{"compound": "MgSb2", "space_group": "P21/m", "method": "LDA", "DOS within ~0.4 eV of E_F [states/eV per atom]": 0.341}
{"compound": "Mg1 Se2 Zn1", "space_group": "#156", "system": "+2.25% [11-20] uniaxial strain", "method": "PBE", "electron effective mass [mₑ]": 0.13}
{"compound": "Ba1 Cu1 O3 Sr1", "space_group": "#44", "method": "PBEsol", "DOS within ~0.2 eV of E_F [states/eV per atom]": 0.119}
{"compound": "Ge5 Sn3", "space_group": "#6", "method": "PBEsol", "volume [A^3/atom]": 27.1}
{"compound": "zinc-blende gallium nitride", "space_group": "#216", "system": "-1.2% (110) biaxial strain", "method": "PET-OMat-S (machine-learned potential)", "energy relative to the unstrained structure [meV atom⁻¹]": 3.968, "mean in-plane normal stress in the tension-positive convention [GPa]": -4.622}
{"compound": "wurtzite InAs", "space_group": "P63mc", "system": "-4.5% biaxial strain in the (0001) plane, other dimensions held", "method": "PET-OMAD-S (machine-learned potential)", "lowest optical phonon frequency at Γ (imaginary shown as negative) [cm⁻¹]": 27.42}
{"compound": "Be1 Se1 Te1 Zn1", "space_group": "#25", "system": "+2.4% (100) biaxial strain", "method": "PBE+D3(BJ)", "remark": "doubtful", "static dielectric constant": 15.3}
{"compound": "cubic Laves phase Au2Bi", "system": "1.5 GPa", "observed": "Au2Bi (Fd-3m) at ambient pressure: volume 20.87 Å³/atom (diffraction)", "method": "PBE", "volume [A^3/atom]": 21.7}
{"compound": "Bi2 Ge1 S7 Sb2", "space_group": "#164", "method": "rev-vdW-DF2", "hole conductivity effective mass (directional harmonic mean) [mₑ]": 0.365}
{"compound": "Ir2Ni2GeSi", "space_group": "P-6m2", "method": "PBE", "DOS within ~0.2 eV of E_F [states/eV per atom]": 0.515}
{"compound": "rutile VO2", "space_group": "P42/mnm", "method": "PBEsol", "remark": "doubtful: it includes the strain energy of another functional's geometry", "structural energy difference relative to the I4/m form [meV atom⁻¹]": -57.41}
{"compound": "TaN", "space_group": "P-62m", "method": "vdW-DF-cx", "DOS within ~0.2 eV of E_F [states/eV per atom]": 0.096}